compound, space group, functional, average volume per atom [A^3/atom], observed
orthorhombic Mg₂HgSTe₂, No. 44, DFT (r2SCAN), 30.5, -
trigonal CuAlSe₂, No. 156, DFT (r2SCAN), 21.9, CuAlSe2 (I-42d): volume = 21.54 Å³/atom (diffraction)
Cd3Hg3S2Se4, P3m1, DFT-LDA, 26.7, -
tetragonal SnSe, No. 87, DFT (r2SCAN), 34.2, SnSe (Fm-3m): volume = 27.27 Å³/atom (diffraction)